First-principles data

Within HSE06+D3, ZrSeS4 in P2/m is found to have a bulk modulus of 30 GPa.

Within r2SCAN, Ag2HgSSnTe3 in Cm (+1.6% (010) biaxial strain) (remark: doubtful) is found to have a maximum distance from S to its first-shell neighbors of 2.885 Å.

tristrontium tungstate in Fm-3m (in the unit cell of Ba3WO6) was studied in mBJ, where its average electron effective mass equals 1.14 mₑ.

CoInSr in Pnma (in the unit cell of SrIrIn) was studied in PBEsol, where its mean NN distance equals 2.833 Å and its mean distance between the cobalt site and the 9 closest atoms equals 3.005 Å.

Within r2SCAN, Ag4BaY in F-43m is found to have an optical reflectivity at a wavelength of 589 nm of 58.82 %, an optical constant n at 589 nm of 1.625, an extinction coefficient k at 589 nm of 2.982, an optical constant n at 193 nm of 0.859 and an extinction coefficient k at 193 nm of 1.674.

Within PBEsol, K2NiF4-type CrO4Sr2 (parallel spins) is found to have an a of 3.751 Å, a c-axis length of 12.52 Å, a theoretical density of 5.489 g/cm³ and a mean NN distance of 2.072 Å. As measured, CrO4Sr2 (I4/mmm) has a = 3.819, c = 12.505 Å (powder XRD).

Within PBEsol, CaFeGe2Ir in C2 (remark: doubtful: it relaxed to a cell whose proportions differ from the given one's by over 8%) is found to have a total magnetic moment per atom of 0.1 Bohr magnetons per atom.

C20H10N2 in P-1 (at 6 GPa) was studied in r2SCAN+D3(BJ), where its softest optical mode frequency at q = 0 (negative if unstable) equals 67.00 cm⁻¹.

Cu4ScSn in F-43m was studied in SevenNet-0 (machine-learned potential), where its formation energy equals -0.3 eV atom⁻¹.

C2CdSiZr4 in P-6m2 was studied in PET-MAD-S 1.6 (machine-learned potential), where its formation energy equals -0.8 eV atom⁻¹.

Within PBEsol+SOC, Pt2Si2U in P4/nmm is found to have a total magnetic moment per atom of 0.3 Bohr magnetons per atom.

Within r2SCAN, Al5Cu2NiRh2 in Cm is found to have a theoretical density of 6.236 g/cm³, a mean NN distance of 2.449 Å, an a of 11.95 Å, a unit-cell edge length b of 4.106 Å, a c-axis length of 6.844 Å and a ∠(a, c) of the conventional cell of 123.4 degrees.